Calculated properties

In2GaNSb2 (P-4m2) was studied in PET-OMat-S (machine-learned potential), where its volume equals 26.4 Å³/atom.

Nb3Rh (Pm-3n) was studied in r²SCAN, where its volume equals 17.0 Å³/atom. Measurements on it find a volume of 16.73 Å³/atom (diffraction).

Within GGA-PBEsol, SnSi3 (P3m1) is found to have a volume of 23.2 Å³/atom.

cubic KTaO3 (potassium tantalate) (Pm-3m) (input structure in space group P4mm) was studied in TM, where its volume equals 12.8 Å³/atom. As measured, it has a volume of 12.69 Å³/atom (298 K, diffraction).

tetragonal CuPN2 (I-42d) was studied in r²SCAN, where its volume equals 9.6 Å³/atom.

monoclinic Rb2PdCdHgCl8 (Cm) was studied in mBEEF, where its volume equals 30.0 Å³/atom.

tetragonal Cs2MgH4 (I4/mmm) was studied in SCAN0, where its volume equals 19.2 Å³/atom. In the lab, Cs2MgH4 (Pnma) shows a volume of 23.59 Å³/atom (diffraction).

Within HSE, fluorite-type lanthanum dihydride (Fm-3m) is found to have a volume of 15.0 Å³/atom. As measured, it has a volume of 15.00 Å³/atom (diffraction).

Within MS2, cubic LiYPtPb (F-43m) is found to have a volume of 19.2 Å³/atom.

Ta3Pd2 (I4/mmm) was studied in GGA-PBEsol, where its volume equals 16.4 Å³/atom.

Within r²SCAN, cubic NaBaHgAs (F-43m) is found to have a volume of 29.2 Å³/atom.

Within SCAN, tetragonal TiRuIr6 (P4/mmm) is found to have a volume of 13.6 Å³/atom.

tetragonal Pd5InSb (P4/mmm) was studied in r²SCAN, where its volume equals 17.3 Å³/atom.

Within PET-OMat-S (machine-learned potential), AgHg2AlTe4 (I-42m) (at 1.5 GPa) is found to have a volume of 32.8 Å³/atom.

tetragonal MgGeAs2 (magnesium germanium arsenide) (I-42d) was studied in MS-PBEl, where its volume equals 25.3 Å³/atom.

rhombohedral CaBi2S4 (R-3m) was studied in HSE06+D3(BJ), where its volume equals 24.1 Å³/atom.